With PBE, we obtain for the Li-Ce-Pb compound Li2CePb3 (space group P-3m1, #164) a volume of 25.7 Å³ per atom.

With r2SCAN+U, we obtain for the potassium iron iodide KFeI4 (space group I4_1/a, #88) a density of 3.80 g/cm³ and an energy above competing phases of 44 meV/atom.

Calculations on Mn2S3 (manganese(III) sulfide) (space group R-3c, #167) with r2SCAN yield a density of 3.80 g/cm³, an energy above competing phases of 55 meV/atom, a cohesive energy of 3.93 eV/atom and a states at Fermi level of 0.36 per eV per atom.

With r2SCAN+D4, we obtain for NbI4 (niobium tetraiodide) (space group Cmc2_1, #36) a theoretical band gap of 0.57 eV.

Calculations on PdSn4 (space group Ccce) (compare: mixture) with PBEsol yield a volume in PBEsol of 23.55 Å³ per atom and a formation energy in PBEsol of -0.276 eV per atom. As measured, it has a volume of 23.55 Å³/atom (diffraction) and a formation enthalpy of -135 kJ/mol.

With r2SCAN, we obtain for the erbium palladium phosphide Er3Pd7P4 (space group C2/m, #12) a density of 9.96 g/cm³, an energy above competing phases of 7 meV/atom and a states at Fermi level of 0.55 per eV per atom.

Calculations on the vanadium iridium arsenide VIrAs (space group Pnma, #62) with r2SCAN yield a largest atomic moment of 2.01 μB, a magnetisation of 0.00 T and a lead of parallel spins over the best other order of -193 meV per magnetic atom.

With r2SCAN+rVV10, we obtain for the sodium iron oxide Na3Fe5O8 (space group P-4, #81) a formation energy of -1.66 eV per atom.

Calculations on the lead cadmium sulfide PbCdS2 (space group R-3m, #166) with r2SCAN+rVV10 yield a theoretical band gap of 1.15 eV.

With r2SCAN+rVV10, we obtain for Sr2SnI6 (space group P-3m1) a volume of 43.9 Å³ per atom.

Calculations on the silver chromium fluoride Ag2CrF6 (space group P1, #1) with r2SCAN+U yield a largest atomic moment of 2.15 μB, a magnetisation of 0.18 T and a lead of parallel spins over the best other order of 5 meV per magnetic atom.

Calculations on the lanthanum copper zinc silicide LaCuZn4Si2 (space group P4/mmm, #123) with r2SCAN yield a bulk modulus of 92 GPa.

With r2SCAN+rVV10, we obtain for ThI3Cl (space group P2_1/c, #14) a density of 5.64 g/cm³, an energy above competing phases of -6 meV/atom and a cohesive energy of 4.11 eV/atom.

With r2SCAN, we obtain for KCoO2 (space group I-42d) a formation energy of -1.46 eV per atom.

With HSE06, we obtain for Ba3P2S8 (space group P-3m1) a theoretical least direct gap of 2.99 eV.

Calculations on the cesium lead iodide Cs3PbI5 (space group I4/mcm, #140) (without spin polarization) with PBE yield a density of 4.11 g/cm³ and a cohesive energy of 2.52 eV/atom.

With r2SCAN+U, we obtain for CoV2O5F2 (space group Pnc2, #30) a density of 3.43 g/cm³ and an energy above competing phases of 72 meV/atom.

With r2SCAN+U, we obtain for the rubidium nickel oxide RbNiO3 (space group P6_3/mmc, #194) a volume of 15.1 Å³ per atom.

Calculations on the silver iron chloride Ag3FeCl6 (space group P-31c, #163) with r2SCAN+rVV10 yield a density of 4.47 g/cm³, an energy above competing phases of 17 meV/atom and a cohesive energy of 3.08 eV/atom.

Calculations on CsZnAsS4 (space group I-4) with r2SCAN+rVV10 yield a net magnetic moment of 0.00 μB per atom.

With HSE06, we obtain for cubic scandium nitride a theoretical band gap of 0.91 eV. In experiments on it, the band gap is 1.2 eV (rock salt, ARPES).

Calculations on Na5MgSnSb (space group P-6m2) with r2SCAN+rVV10 yield a net magnetic moment of 0.00 μB per atom.

Calculations on ordered As2Te0.5Se2.5 (space group P1, #1) with HSE06 yield a theoretical least direct gap of 1.57 eV and a theoretical band gap with spin-orbit coupling of 1.23 eV. Experimentally, As2Te0.5Se2.5 (alloy, amorphous) has an optical gap of 1.13 eV (298 K, photon energy where absorption coefficient is about 8 cm-1, optical transmission).

Calculations on SnO (tin monoxide) (space group R3c, #161) with rev-vdW-DF2 yield a volume of 20.9 Å³ per atom. In experiments on SnO (P4/nmm), the volume is 18.13 Å³/atom (296 K, diffraction).